Simulation summary

PET-OMat-S (machine-learned potential) run on K2TeCl4I2 in I4/mmm finished: cell volume per atom = 36.6 Å3/atom
PET-OMat-S (machine-learned potential) run on PbPdBN in P4/nmm finished: cell volume per atom = 15.3 Å3/atom
r2SCAN run on La6SbPO6 in Cm finished: cell volume per atom = 21.5 Å3/atom
MS1 run on NpSn₃ in P4/mmm, No. 123 finished: cell volume per atom = 23.7 Å3/atom; vs observed: NpSn3 (Pm-3m): volume 24.77 Å³/atom (diffraction)
r2SCAN+D3(BJ) run on C₁₈H₂₄N₂O₄ in P1̄, No. 2, P = 2 GPa finished: cell volume per atom = 7.6 Å3/atom; vs observed: C18H24N2O4 (P-1) at ambient pressure: volume 9.02 Å³/atom (93 K, diffraction)
MACE-MPA-0 (machine-learned potential) run on CoNi₂Al₈ in P1̄, No. 2 finished: cell volume per atom = 15.1 Å3/atom
LDA run on VMnIrAu in Pmmm, No. 47 (remark: doubtful) finished: cell volume per atom = 13.5 Å3/atom
r2SCAN run on CrSn₂ in P6₂22, No. 180, -0.75% (0001) biaxial strain (remark: doubtful) finished: cell volume per atom = 22.4 Å3/atom; vs observed: unstrained CrSn2 (Fddd): volume 19.60 Å³/atom (diffraction)
PBEsol run on Nb₂Co in P3̄m1, No. 164 finished: cell volume per atom = 15.0 Å3/atom
PBEsol run on TiMnO3 in R3c, at 5 GPa finished: cell volume per atom = 10.2 Å3/atom; vs observed: TiMnO3 (R-3) at ambient pressure: volume 10.89 Å³/atom (diffraction)
r2SCAN run on YSc₄AlN₆ in P2/m, No. 10 finished: cell volume per atom = 11.6 Å3/atom
LDA run on barium hexafluoronickelate(IV) (BaNiF₆) in R3̄m, No. 166, +1.5% (0001) biaxial strain finished: cell volume per atom = 12.8 Å3/atom